formula & symmetry & case & method & remark & result & experimental value \\
\hline
monoclinic HgZnS2 & #8 & +0.8% biaxial strain in the (001) plane & PBE & - & hole mass (harmonic mean over directions) 0.173 m_e; energy relative to the unstrained cell 0.697 meV/atom; mean in-plane stress, positive in tension 0.614 GPa & - \\
MgHgSe2 & P-4m2 & - & CHGNet 0.3.0 (machine-learned potential) & - & volume 29.0 Å³/atom & - \\
h-ScN & P63/mmc & - & PBEsol & doubtful & mean electronic relative permittivity 8.307; long-wavelength refractive index (mean over directions) 2.882 & ScN (Fm-3m): electronic permittivity = 8.3 (film, spectroscopic ellipsometry), refractive index = 2.46 \\
2H-WSe2 & - & +1% biaxial strain in the (0001) plane & LDA & - & hole mass (harmonic mean over directions) 0.792 m_e; energy relative to the unstrained cell 2.935 meV/atom; mean in-plane stress, positive in tension 2.366 GPa & WSe2 (1H monolayer, P63/mmc): hole mass = 0.4 m_e (monolayer, doped, scanning SET compressibility) \\
hexagonal CaAgAs & #189 & +1.6% biaxial strain in the (0001) plane, other dimensions held & PET-MAD-S 1.6 (machine-learned potential) & - & energy relative to the unstrained cell 4.761 meV/atom; mean in-plane stress, positive in tension 2.136 GPa & - \\
orthorhombic W2ReS6O3 & #65 & - & PBEsol & - & density 4.929 g/cm³; mean distance to the nearest neighbour 2.106 Å; lattice constant a 9.087 Å; lattice constant b 15.63 Å; lattice constant c 3.768 Å; mean distance from the Re site to its 2 nearest neighbours 1.884 Å & - \\
Sn2S2SeTe & - & freestanding sheet & PBE & doubtful: the cells may differ in a second way, such as a distortion that only some of them made, so their differences needn't come from the stated change & formation energy -0.24 eV/atom & - \\
α-PbO & - & - & PBE+D3(BJ) & - & lowest optical phonon at the zone centre (negative if imaginary) 81.20 cm⁻¹ & - \\
tetragonal Sr3HfTi2O9 & #123 & -1.6% biaxial strain in the (110) plane & PBEsol+U & - & calculated smallest direct gap 2.381 eV & - \\
orthorhombic Ir3Pt & #65 & +2.4% uniaxial strain along [100] & PET-OMAD-S (machine-learned potential) & - & energy relative to the unstrained cell 10.97 meV/atom; uniaxial stress, positive in tension 9.866 GPa & - \\
HfTi4Se10 & P-3m1 & - & PW91 & - & calculated band gap 0.00 eV & - \\
monoclinic In3AlN4 & #7 & - & HSE03 & - & calculated smallest direct gap 1.288 eV & - \\
trigonal Cd2SSe & #156 & +1% uniaxial strain along [11-20] & PET-MAD-S 1.6 (machine-learned potential) & - & energy relative to the unstrained cell 0.355 meV/atom; uniaxial stress, positive in tension 0.450 GPa & - \\
CuAu-ordered Ga2AsP & P-4m2 & -3% biaxial strain in the (001) plane & PBEsol & - & calculated band gap 0.80 eV & unstrained Ga2AsP (alloy, F-43m): band gap = 2.0 eV (300 K) \\
trigonal TaSi4C5 & #156 & - & MACE-MPA-0 (machine-learned potential) & - & volume 11.3 Å³/atom & - \\
Mn3Co6Ga2Si & I4/mmm & +1% biaxial strain in the (001) plane & PBEsol & - & density of states within about 0.4 eV of the Fermi level 0.502 states/eV per atom; spin polarisation near the Fermi level 66.22 %; largest spin moment on one atom 2.810 μB; energy relative to the unstrained cell 1.777 meV/atom; mean in-plane stress, positive in tension 2.500 GPa & - \\